First-principles data

[AM05] TaMoCo₃Cu (No. 160): computed bandgap = 0.0 eV
[r2SCAN] CsRb₂CdF₅ (No. 71), (100)-plane biaxial strain: -2.25%, cell clamped out of plane: computed bandgap = 5.2 eV
[v2-sregTM] Fe₂Sb₃ (No. 167): computed bandgap = 0.0 eV
[PBEsol+DMFT] Ta₆CoC₃S₆ (No. 12): computed bandgap = 0.0 eV
[LAK] scheelite-type CaMoO₄: computed bandgap = 3.8 eV [experimental value: band gap 4.76 eV (single crystal, optical absorption edge)]
[PBEsol] LiNaPb₂Cl₆ (No. 146), ordered R3 structure with 25% unlike-atom pairs: computed bandgap = 3.4 eV
[revPBE0] BaAg₂SiO₃Se (No. 35), under biaxial strain of +1% in the (100) plane: computed bandgap = 2.0 eV
[HSE06+D3] AuCl₃ (No. 14): computed bandgap = 2.6 eV
[evGW0@r²SCAN] Zn3Al3Si2TaO14 (P321): computed bandgap = 5.9 eV
[MS-PBEl] Cd₃SbBr₃ (No. 6), lattice fixed to that of Cd₃SbI₃: computed bandgap = 0.7 eV
[HSE06] MgLi₂SnSe₄ (No. 82): computed bandgap = 2.8 eV [experimental value: MgLi2SnSe4 (orthorhombic): band gap 2.62 eV]
[r²SCAN+D3(BJ)-ATM] vacancy-ordered double perovskite Rb2PtCl6 (Fm-3m), +1% biaxial strain in the (001) plane: computed bandgap = 2.1 eV
[r²SCAN+SOC] Zn₃CdHg₂S₆ (No. 1): computed bandgap = 1.3 eV
[HSE06] Sr₆AsP₂At₃ (No. 12), [100] axis strained uniaxially by -2%: computed bandgap = 2.2 eV
[MS1] Pb2SnHgSe4 (P2/m): computed bandgap = 0.0 eV
[r2SCAN] Pd₂CuGe (No. 59): computed bandgap = 0.0 eV
[HSE12] As₂O₂Te (No. 139): computed bandgap = 0.0 eV
[LDA] C₂₆H₂₆Br₂N₂Te₃ (No. 2): computed bandgap = 0.8 eV
[r²SCANh] C₁₂H₁₂N₂Te₂ (No. 2), [001] axis strained uniaxially by +3%: computed bandgap = 2.1 eV
[PBEsol] LiNbO3-type ZnSnO₃, under biaxial strain of +0.75% in the (112̄0) plane: computed bandgap = 1.1 eV [experimental value: unstrained ZnSnO3 (R3c): band gap 3.4 eV]
[PBEsol+SOC] Pb₂CoNbO₆ (No. 225) (remark: doubtful: the cells may be in different spin or electronic states, so their differences needn't come from the stated change): computed bandgap = 0.5 eV
[r²SCAN+D3(BJ)-ATM] La4Sc2O (I4/mmm): computed bandgap = 0.0 eV
[WC] Sc3GaAl3N7 (R3m), -1% uniaxial strain along [1-100]: computed bandgap = 0.9 eV
[HSE06] HfNi₅ (No. 65): computed bandgap = 0.0 eV